[rev-vdW-DF2] ZrSSe in C2/m, on the lattice of SnSSe: harmonic mean of the directional hole effective masses = 0.421 m0
[r²SCAN+rVV10] Sr2ZrPbO6 (strontium zirconium lead oxide) in P4mm, no. 99: volume = 15 Å³/atom
[PBE] antifluorite potassium telluride: unit-cell edge length a = 8.237 Å, crystallographic density Dx = 2.446 g/cm³, mean NN distance = 3.567 Å, shortest K–neighbor distance in the first coordination shell = 3.567 Å, longest K bond length in the first coordination shell = 3.567 Å [experimental value: a = 8.168 Å (antifluorite), density 2.51 g/cm³ (fluorite, X-ray)]
[PET-OMat-S (machine-learned potential)] TiTaRuCu intermetallic in P4mm, no. 99: B0 = 189 GPa
[LDA] Ag5NiSn2 in Pmm2, at 9 GPa: longest Sn bond length in the first coordination shell = 2.930 Å, volumetric strain = -5.925 %
[PBEsol] β-magnesium pyrophosphate, -1.6% (001) biaxial strain: elastic strain energy = 3.618 meV/atom, ⟨σ∥⟩ (tension positive) = -3.130 GPa
[LDA] GeSi in R-3m, no. 166, +2% (10-10) biaxial strain (remark: doubtful: the gap is so narrow that the bands may be crossed or inverted): calculated minimum direct energy gap = 0.242 eV
[PBEsol] COV2 in R-3m, no. 166, -4.5% biaxial strain in (0001), no Poisson relaxation: mean NN distance = 1.975 Å, shortest O–neighbor distance in the first coordination shell = 2.122 Å, longest O bond length in the first coordination shell = 2.122 Å
[r2SCAN] CrMn2Te3 in C2/m: magnetic moment per atom = 0.2 μB per atom
[PBE+D3(BJ)] InGaS2 (indium gallium sulfide) in R3m, no. 160, in the InGaSe2 lattice (remark: without LO-TO splitting): maximum zone-center phonon frequency (no LO-TO splitting) = 289 cm⁻¹
[PBE] BiSbO4 in Cmmm, at 4 GPa: volume = 14 Å³/atom [experimental value: BiSbO4 (C2/c) at ambient pressure: volume 12.86 Å³/atom (293 K, diffraction)]
[PBE] ZrSnS4 (zirconium tin sulfide), 2D slab: IP = 6.6 eV
[PBE] CsTiBr3 (cesium titanium bromide) in P63/mmc, no. 194, +3% uniaxial strain parallel to [1-100]: volume = 34 Å³/atom [experimental value: unstrained CsTiBr3 (P63/mmc): volume 32.27 Å³/atom (diffraction)]
[PBE] FeCoB2 (iron cobalt boride) in Pmn21, no. 31, +1% (001) biaxial strain: DOS within ~0.2 eV of EF = 0.609 states/eV per atom, spin polarisation of the electronic states near the Fermi level = -67.18 %, largest local spin magnetic moment μ_spin = 1.188 Bohr magnetons
[PET-OMat-S (machine-learned potential)] Sn6S3Se2Te in P2/m (remark: without LO-TO splitting): maximum zone-center phonon frequency (no LO-TO splitting) = 183 cm⁻¹
[PBE] BaSrTiSnO6 in P4/nmm (remark: doubtful: the cells may differ in a second way, such as a distortion that only some of them made, so their differences needn't come from the stated change): crystallographic density Dx = 6.010 g/cm³, mean NN distance = 2.160 Å, unit-cell edge length a = 5.754 Å, lattice constant c = 8.138 Å
[PBEsol] MgSiAs2 in Pna21 (remark: without LO-TO splitting): maximum zone-center phonon frequency (no LO-TO splitting) = 401 cm⁻¹
[LDA] TiSnS4 (titanium tin sulfide) in I-4, no. 82, -3% uniaxial strain parallel to [001] (remark: without LO-TO splitting): maximum zone-center phonon frequency (no LO-TO splitting) = 435 cm⁻¹
[r2SCAN] Co2AlO4 in Fd-3m: volume = 10 Å³/atom
[LDA] STeW in Cm, no. 8, -0.8% uniaxial strain parallel to [100]: harmonic mean of the directional hole effective masses = 0.987 m0
[LDA] ScAg2In intermetallic in Fm-3m, no. 225 (remark: doubtful: it includes the strain energy of another functional's geometry): formation energy per atom = -0.3 eV/atom
[HSE06@PBE] Li5TaSe5 in C2/m: calculated minimum direct energy gap = 1.393 eV
[GW (G0W0@PBEsol)] SnPbSSe in Pm, -2.25% uniaxial strain along [010]: calculated minimum direct energy gap = 1.017 eV
[HSE06@PBE] Si2GeSn in P-4m2, -3% uniaxial strain along [001]: calculated Eg = 0.6 eV
[LDA] Zr3W3Al2C4 (zirconium tungsten aluminum carbide) in P-3m1, no. 164 (remark: doubtful: it includes the strain energy of another functional's geometry): formation energy per atom = -0.5 eV/atom
[PBE] InGaAs2 (indium gallium arsenide) in P3m1, no. 156 (remark: without LO-TO splitting): maximum zone-center phonon frequency (no LO-TO splitting) = 232 cm⁻¹
[PBE] β-tungsten disilicide, +2.4% (0001) biaxial strain: elastic strain energy = 17.86 meV/atom, ⟨σ∥⟩ (tension positive) = 8.400 GPa
[optB88-vdW] Pb3Ti2SnO9 (lead titanium tin oxide) in P4/mmm, no. 123: volume = 13 Å³/atom
[PBE] nickel chromate in Cmcm, no. 63, +1.6% (001) biaxial strain: magnetic moment per atom = 0.3 μB per atom
[PBE] CMoPbSn in P3m1, no. 156: volume = 21 Å³/atom
[PBEsol] Ti2Ta intermetallic in P3m1, no. 156: DOS within ~0.4 eV of EF = 1.585 states/eV per atom
[PBEsol] Co6Ge3Si3Zr in P-6m2, no. 187, at a pressure of 6 GPa: volume = 12 Å³/atom